Calculated properties

| Compound | Symmetry | Case | experimental value | Functional | Remark | ω_max(Γ) [cm⁻¹] |
|---|---|---|---|---|---|---|
| SrTiSb | I4/mmm, no. 139 | lattice fixed to that of SrScSb | - | MACE-MPA-0 (machine-learned potential) | without LO-TO splitting | 140 |
| Sb2Se2Te | R3m, no. 160 | - | - | PET-OMat-S+D3(BJ) (machine-learned potential) | without LO-TO splitting | 191 |
| ZnHfBi | P4/nmm, no. 129 | - | - | GGA-PBEsol | without LO-TO splitting | 176 |
| Pd2AgAu | P2/m, no. 10 | - | - | LDA | without LO-TO splitting | 222 |
| Ti3Ni2Au3 | P-62m | - | - | EAM (force field) | doubtful: it relaxed to a cell whose proportions differ from the given one's by over 8%; without LO-TO splitting | 277 |
| SrCdH2O2F2 | Pm | on the lattice of CaCdH2O2F2 | - | r²SCAN+D3(BJ)-ATM | without LO-TO splitting | 3560 |
| NaCdP | P63/mmc | - | - | PET-OMat-S (machine-learned potential) | without LO-TO splitting | 273 |
| BSi2P | I-42d, no. 122 | under 4 GPa | - | vdW-DF3-opt1 | without LO-TO splitting | 785 |
| Na2LaBiSe4 | P2/m, no. 10 | - | - | HSE06 | without LO-TO splitting | 181 |
| NbNi3 | Pmmn | +1% uniaxial strain along [010] | - | r²SCAN | without LO-TO splitting | 265 |
| TiFe2Sn | Fm-3m, no. 225 | lattice fixed to that of TiRu2Sn | - | SevenNet-l3i5 (machine-learned potential) | without LO-TO splitting | 172 |
| K2ZnZrS4 | P2/m | - | - | vdW-DF3-opt1 | without LO-TO splitting | 327 |
| Fe2CoGe | F-43m | - | - | r²SCAN | without LO-TO splitting | 271 |
| CoRuF6 | R-3, no. 148 | under 3 GPa | - | GGA-PBEsol | without LO-TO splitting | 560 |
| LaHfCu2 | P4/mmm, no. 123 | lattice fixed to that of LaHfRh2 | - | r²SCAN | without LO-TO splitting | 158 |
| Ag2ZnGeS4 | I-42m | - | - | SG4 | without LO-TO splitting | 372 |
| RbLi2AsBr6 | R-3, no. 148 | - | - | GGA-PBEsol | without LO-TO splitting | 294 |
| NaGeNO | Pmmn, no. 59 | - | - | GGA-PBEsol | without LO-TO splitting | 666 |
| BiIn2SbTe6 | Pm, no. 6 | - | - | rVV10 | without LO-TO splitting | 143 |
| CsPSSe2 | Immm, no. 71 | - | - | HSE06 | without LO-TO splitting | 529 |
| SrPbCu2As2 | P-3m1, no. 164 | lattice fixed to that of SrBaCu2As2 | - | GGA-PBEsol | without LO-TO splitting | 179 |
| Lu4NbV3Si4 | I-42m, no. 121 | - | - | SevenNet-l3i5 (machine-learned potential) | without LO-TO splitting | 344 |
| Hg2SeTe | P3m1 | +2.25% uniaxial strain along [1-100], other dimensions held | - | GGA-PBEsol | without LO-TO splitting | 161 |
| Cs2BaMg2S4 | C2/m | - | - | GGA-PBEsol | without LO-TO splitting | 381 |
| ScRhCu2 | P4/mmm, no. 123 | - | - | GGA-PBEsol | without LO-TO splitting | 264 |
| Cu3SeF2 | Immm | on the lattice of Ag3SeF2 | - | r²SCAN | without LO-TO splitting | 235 |
| SrPd2Au | R-3m | - | - | PET-OMAD-S (machine-learned potential) | without LO-TO splitting | 185 |
| SrHfNiAs2 | I-4m2, no. 119 | - | - | GGA-PBEsol | without LO-TO splitting | 247 |
| zinc-blende InP | - | -1% (110) biaxial strain | unstrained InP (zinc blende, F-43m): highest zone-centre phonon 302 cm⁻¹ (confocal micro-Raman) | LDA+SOC | without LO-TO splitting | 310 |
| Mg2AuAg | P4/mmm, no. 123 | - | - | GGA-PBEsol | without LO-TO splitting | 264 |
| Zn2SSe | P-4m2, no. 115 | under 3 GPa | - | r²SCAN | without LO-TO splitting | 333 |
| IrCuIn4 | P4/mmm, no. 123 | - | - | GGA-PBEsol | without LO-TO splitting | 175 |